Crystal & Space group & System & Method & Remark & Result & lab value \\
\hline
cubic GeSb & Fm-3m, cubic & - & PBEsol & - & theoretical density 6.86 g/cm³; electronic DOS g(E_F) 0.47 per eV per atom & - \\
cubic ZrC & - & - & r2SCAN, at 300 K with vibrations & - & mean atomic volume at room temperature (r²SCAN, lattice vibrations included) 13.18 A^3/atom & volume = 12.98 Å³/atom (298 K, diffraction) \\
anti-PbCl2-type Cs2Se & - & - & r2SCAN+rVV10 & - & total magnetic moment per atom 0.00 μB per atom & - \\
monoclinic V2BaTl4O8 & Cm, monoclinic & - & r2SCAN+rVV10 & - & mean atomic volume 19.3 A^3/atom & - \\
monoclinic Li2NH2Br & Pm, monoclinic & - & HSE06+D3 & - & formation energy per atom -0.94 eV/atom & - \\
defect chalcopyrite Ga2CdS4 & I-4, tetragonal & - & HSE06 & - & computed band-gap energy 3.37 eV & band gap = 3.44 eV (298 K, direct; nature of gap disputed, absorption) \\
hexagonal ThBaN2 & P6_3/mmc, hexagonal & - & r2SCAN+rVV10 with independent particles and HSE06's gap, where absorption reaches 1 per μm & by direct transitions alone, 0.31 eV above the indirect gap & photon energy at which the absorption coefficient reaches 1 μm⁻¹ 1.54 eV & - \\
monoclinic V2AlGaO8 & Cm, monoclinic & - & PBE & - & total magnetic moment per atom 0.00 μB per atom & - \\
LiAgGe2Te3 & Cm & gap: HSE06, wavelength: 589, thickness: 500 & r2SCAN with independent particles and HSE06's gap & - & ε_∞ (IPA) 17.54 & - \\
cotunnite-type PbBr2 & Pnma, orthorhombic & - & r2SCAN+rVV10 & - & computed band-gap energy 3.53 eV & optical gap = 3.97 eV (8 K, polarized reflectance) \\
triclinic B2TeO6 & P-1, triclinic & - & r2SCAN+rVV10 & - & theoretical density 4.29 g/cm³; cohesive energy (E_coh) 5.42 eV/atom & - \\
BaSrTh2N4 & R-3m & - & HSE06 & - & computed smallest direct band-gap energy E_g,dir 1.22 eV; computed SOC-corrected band gap 0.94 eV & - \\
orthorhombic CdCaNa2As2 & Pmc2_1, orthorhombic & - & r2SCAN & - & mean atomic volume 23.5 A^3/atom & - \\
1T-NbTe2 & - & - & r2SCAN, from the Fermi surface & - & average plasma frequency 3.80 eV & - \\
tetragonal ZnK2I2F2 & I4/mmm, tetragonal & - & optB86b-vdW & - & formation energy per atom -1.88 eV/atom & - \\
rock-salt SnSe & Fm-3m, cubic & - & vdW-DF-cx & - & theoretical density 6.16 g/cm³; decomposition energy ΔE_d (compound minus competing phases) 7 meV atom⁻¹; electronic DOS g(E_F) 0.02 per eV per atom & SnSe (Pnma): density = 6.18 g/cm³ (theoretical (fully dense) density) \\